Computed values

Q: What does PET-OMAD-S (machine-learned potential) give for CuAu₃ in Pm3̄m (at the lattice parameters of LiAu₃)?
A: The incompressibility is 149 GPa.

Task: estimate the PET-MAD-S 1.6 (machine-learned potential) result for ZrTa₃C₄ in Pmmm.
Answer: enthalpy of formation -0.81 eV/atom

Task: estimate the LDA result for CaHgZnTe₃ in P3m1.
Answer: enthalpy of formation -0.55 eV/atom

In the lab, SiO2 (P42/mnm) at ambient pressure shows a volume of 7.75 Å³/atom (diffraction).
Task: estimate the PET-OMat-S+D3(BJ) (machine-learned potential) result for stishovite (SiO₂) in P4₂/mnm (under an applied pressure of 2 GPa).
Answer: cell volume per atom 7.8 Å3/atom